In the lab, NaNbO3 (Pbcm) shows a smallest direct gap of 4.45 eV (295 K, spectroscopic ellipsometry). When ilmenite sodium metaniobate is calculated with GLLB-SC, the computed min. direct gap is 6.793 eV.